formula	symmetry	case	functional	volume [Å³/atom]	experimental value
tetragonal Mo2NiPt	No. 139	-	optPBE-vdW	14.5	-
hexagonal SZn	No. 186	under 10 GPa	Stillinger-Weber (force field)	18.4	SZn (8-layer polytype, P63mc) at ambient pressure: volume 19.71 Å³/atom (diffraction)
TiTaGe2	Pmmm	-	PBEsol	16.0	-
tetragonal Ge3MgO4	No. 107	-	rVV10	15.2	-
rhombohedral InS2Sc	No. 160	-1.2% (0001) biaxial strain	PBEsol	21.1	-
1T-VSe2	P-3m1	-1% uniaxial strain along [0001]	HSE06+D3(BJ)	18.8	-
tetragonal SSr3Te2	No. 139	-	r2SCAN	34.5	-
tetragonal Ba2OSc2Si2	No. 139	-	r²SCAN-L	24.5	-